K2Zn(SO4)2 (P21/c): theory against experiment

Volume
- calculated, r²SCAN: 14.57 Å³/atom
- expt.: 14.58 Å³/atom (293 K, diffraction)